Calculated properties

Within DFT (LDA), cubic TiS2 [Fd-3m] (+2.25% shear strain between [110] and [001]) is found to have an energy relative to the unstrained cell of 1.210 meV/atom and a shear stress of 0.971 GPa.
CaAg2Ga [R-3m] was studied in DFT (r2SCAN), where its density of states within about 0.2 eV of the Fermi level equals 0.367 states/eV per atom, its mean Fermi velocity equals 8.600 10⁵ m/s, its Drude plasma energy (mean over directions) equals 6.108 eV, its Drude plasma energy (in the basal plane) equals 6.624 eV, its Drude plasma energy (along c) equals 4.917 eV and its resistivity times mean free path, ρλ (mean over directions) equals 12.61 10⁻¹⁶ Ω m².
Within SevenNet-0 (machine-learned potential), Sr₂AlO₃H [I4mm, no. 107] is found to have a lowest optical phonon at the zone centre (negative if imaginary) of 107.4 cm⁻¹.
Within DFT (r2SCAN), ordered Mg₀.₅Cd₀.₅GeP₂ [I-4, no. 82] is found to have a bulk modulus of 73 GPa.
Ca₂AlVO₆ [Fm-3m, no. 225] was studied in PET-MAD-S 1.6 (machine-learned potential), where its bulk modulus equals 194 GPa.
TaCu₃Zn₂ [P4/mmm, no. 123] was studied in DFT (PBEsol), where its volume equals 13.0 Å³ per atom.
Within DFT (PBEsol), ordered Mg₀.₅Hg₀.₅S [R3m, no. 160] is found to have a volume of 24.0 Å³ per atom.
MgHfN2 [R-3m] (at 10 GPa) was studied in DFT (r2SCAN), where its change in volume equals -4.426 %.
Within rev-vdW-DF2, Cd₄SnTe₅ [I4/mmm, no. 139] is found to have a density of states within about 0.2 eV of the Fermi level of 0.345 states/eV per atom.
Within DD-r2SCANH, CuCrO₂ (cuprous chromite) [Cmcm, no. 63] (at 3 GPa) is found to have a largest spin moment on one atom of 2.537 μB. In the lab, CuCrO2 (R-3m) at ambient pressure shows an ordered moment of 2.8 μB (single crystal, for Cr, 5 K, neutron diffraction).
Pb₂TiSnO₆ [P4mm, no. 99] was studied in TPSSh, where its calculated smallest direct gap equals 2.881 eV.
Within PET-OMat-S (machine-learned potential), LiSrAs [P-6m2, no. 187] (remark: without LO-TO splitting) is found to have a highest zone-center phonon frequency of 387 cm⁻¹.